Calculated properties

Q: What does HSEsol give for monoclinic ScYSi₂O₇ [C2] (+1.6% (100) biaxial strain, out-of-plane dimension fixed)?
A: The calculated E_g (direct) is 6.598 eV.

Task: estimate the revTPSS result for tetragonal AgLiClBr [P4/mmm] (ε_biax = +1.2% in the (100) plane).
Answer: calculated E_g (direct) 3.297 eV

Q: What does GFN1-xTB (tight binding) give for an ultrathin sheet of ZrSSe (biaxially strained in plane by -1.6%)?
A: The calculated E_g (direct) is 0.733 eV.

Task: estimate the LDA result for tetragonal Al₄P₂AsSb [P4̄2m].
Answer: calculated E_g (direct) 0.498 eV

Q: What does PBEsol give for rhombohedral ordered ZnSe₀.₅Te₀.₅ [R3m] (ε_biax = -1.2% in the (0001) plane)?
A: The calculated E_g (direct) is 0.390 eV.
Measurements on unstrained ZnSe0.5Te0.5 (alloy, F-43m) find a band gap of 2.3 eV.

Q: What does GW (G₀W₀@PBE) give for tetragonal BaZrO₃ (barium zirconate) [P4mm] (pressurized to 8 GPa)?
A: The calculated E_g (direct) is 4.936 eV.
In experiments on BaZrO3 (cubic perovskite, Pm-3m) at ambient pressure, the smallest direct gap is 4.86 eV (UV-visible transmittance).

Task: estimate the PBE0@PBE result for tetragonal tungsten trioxide [P4/nmm] (remark: doubtful: the k-mesh, or the interpolation on it, may be too coarse).
Answer: calculated E_g (direct) 2.805 eV
As measured, WO3 (P21/c) has a smallest direct gap of 3.5 eV (direct optical gap, photoelectrochemical).

Q: What does PBEsol+D3(BJ) give for tetragonal Cs₂S (cesium sulfide) [P4₂/mnm]?
A: The calculated E_g (direct) is 1.333 eV.

Q: What does HSE06@PBE give for Tl2In2IClBr2 [P4mm] (-3.6% uniaxial strain along [110])?
A: The calculated E_g (direct) is 1.948 eV.

Q: What does B3LYP give for orthorhombic sodium lithium gallium selenide NaLiGa₂Se₄ [C222₁] (+1% axial strain in the [010] direction)?
A: The calculated E_g (direct) is 3.178 eV.

Q: What does HSE06 give for orthorhombic YTaO₄ (yttrium tantalate) [Cmmm]?
A: The calculated E_g (direct) is 3.934 eV.
Experimentally, YTaO4 (C2/c) has a band gap of 5.0 eV (transmittance).

Task: estimate the r2SCAN result for La2Lu2N3F3 [Pm] (+2% biaxial strain in the (001) plane).
Answer: calculated E_g (direct) 2.357 eV

Task: estimate the r2SCAN result for trigonal CSi₃O₈ [P3m1].
Answer: calculated E_g (direct) 5.815 eV

Task: estimate the GW (G₀W₀@PBE) result for orthorhombic ordered Hf₀.₂₅Zr₀.₇₅O₂ [Pmmm].
Answer: calculated E_g (direct) 4.819 eV

Q: What does HSE06 give for cubic cesium silver scandium fluoride Cs₂AgScF₆ [Fm3̄m]?
A: The calculated E_g (direct) is 5.933 eV.

Q: What does r²SCAN+rVV10 give for AuGaCl4 [Cmmm]?
A: The calculated E_g (direct) is 0.376 eV.